crystal; symmetry; case; method; remark; cell volume per atom [Å3/atom]; experiment
YScTa2O8; P2; +1.5% biaxial strain in the (001) plane; DFT (LDA); -; 11.4; -
trigonal Se; P3221; -0.8% uniaxial strain along [11-20]; PBE+D3(BJ); -; 24.3; unstrained Se (P3121): volume = 26.10 Å³/atom (diffraction)
orthorhombic InSc2YN4; Pmm2, No. 25; -; PET-OMAD-S (machine-learned potential); -; 12.3; -
cubic Laves phase NaAu2; -; -; DFT (PBEsol); -; 20.1; volume = 20.16 Å³/atom (diffraction)
hexagonal GaTlSeTe; P-6m2, No. 187; (0001) in-plane biaxial strain of +3%; PBE+D3(BJ); -; 31.3; -
monoclinic Cu5Ni2; C2/m, No. 12; (001) in-plane biaxial strain of +3.6%; DFT (PBEsol); -; 11.3; -
trigonal Sn2InAu; P-3m1, No. 164; -; DFT (PBE); -; 27.9; -
BaSrCoNiO5; Pmmm; at 8 GPa; PET-OMat-S (machine-learned potential); -; 12.6; -
hexagonal Ga2MnSiO6; P-6m2, No. 187; -; PET-OMat-S (machine-learned potential); -; 11.1; -
14H-silicon carbide; P3m1, No. 156; uniaxial strain ε = +1.6% along [1-100]; DFT (PBEsol); -; 10.5; unstrained SiC (P3m1): volume = 10.35 Å³/atom (diffraction)
orthorhombic AlSc3B2N6; Amm2, No. 38; -; rev-vdW-DF2; -; 11.4; -
In2GaSb3; Pm; -; DFT (PBE); -; 34.3; -
monoclinic ordered Ga0.5Al0.5As; Cm, No. 8; -; DFT (PBEsol); -; 22.8; -
HgTiNSb; P3m1; -; MACE-MPA-0 (machine-learned potential); doubtful: it relaxed to a cell whose proportions differ from the given one's by over 8%; 26.5; -
tetragonal SnPbCs2Br6; P4/m, No. 83; -; PET-OMat-S+D3(BJ) (machine-learned potential); -; 39.5; -
monoclinic Sn2GeSiO8; Pm, No. 6; (001) in-plane biaxial strain of +3%; DFT (PBEsol); -; 10.6; -
tetragonal TiZrHf2O8; I-42m, No. 121; uniaxial strain ε = +2% along [110]; revTPSS; -; 10.9; -
monoclinic In3Ag7; C2, No. 5; -; PET-OMat-S (machine-learned potential); -; 19.4; -
orthorhombic lithium metatitanate (Li2TiO3); Immm, No. 71; -; BLYP; -; 9.0; Li2TiO3 (C2/c): volume = 8.86 Å³/atom (diffraction)
hexagonal PdMoGe; P-62m, No. 189; -; PET-OMAD-S (machine-learned potential); -; 14.8; -
trigonal Zn2PI; P3m1, No. 156; -; rSCAN; -; 26.2; -
monoclinic Ge4TiSnO8; P2/m, No. 10; -; DFT (PBEsol); -; 14.0; -
monoclinic Al4Ni2NbTa; Cm, No. 8; -; PET-OMat-S (machine-learned potential); -; 14.8; -
In8P3NAs4; R3m; -; revPBE; -; 27.4; -
cubic potassium iodide (KI); Pm-3m, No. 221; -; DFT (PBEsol); -; 37.9; KI (Fm-3m): volume = 44.09 Å³/atom (diffraction)
tetragonal potassium niobate (KNbO3); P4mm, No. 99; uniaxial strain ε = -1.5% along [110]; WC; -; 12.8; unstrained KNbO3 (P4mm): volume = 12.98 Å³/atom (diffraction)
tetragonal AuPtFe6; P4/mmm, No. 123; -; DFT (PBEsol); -; 12.6; -
TaVC2; P-6m2; -1% uniaxial strain along [0001]; DFT (PBE); -; 10.1; -
trigonal Zn2HgCd3Se6; P3m1, No. 156; -; DFT (PBE); -; 27.8; -
wurtzite indium nitride; P6_3mc, No. 186; -; DFT (PBE); -; 16.0; volume = 15.39 Å³/atom (diffraction)
orthorhombic MoTi3N2; Imm2, No. 44; uniaxial strain ε = +1.5% along [010]; DFT (LDA); -; 12.0; -
hexagonal zirconium nitride (ZrN); P6_3/mmc, No. 194; wurtzite-type initial configuration; PET-OMAD-S (machine-learned potential); -; 13.8; ZrN (Fm-3m): volume = 11.99 Å³/atom (diffraction)